According to HSE06+D3, trigonal Sn9W4S23 (space group P3, no. 143) has a calculated bandgap of 0.78 eV.
According to HSE06, AgTaTeO6 (space group Imma) has a calculated bandgap of 3.59 eV.
At the r2SCAN+DMFT at 600 K with no U on the anions level, trigonal Nb2V4O9 (space group P-3c1, no. 165) (double counting: following, bands: r2scan, kelvin: 600, wavelength: 633) shows a paramagnetic-phase gap from DMFT optics of 1.6 eV and a solar absorptance αs of a 200 nm thick film (DMFT) of 46 %.
Measurements on Zn0.75Mg0.25S (alloy, P63mc) find a band gap of 3.95 eV (film, 300 K, optical transmission). At the r2SCAN+rVV10 level, tetragonal MgZn3S4 (space group I-42m, no. 121) shows a calculated bandgap of 2.99 eV.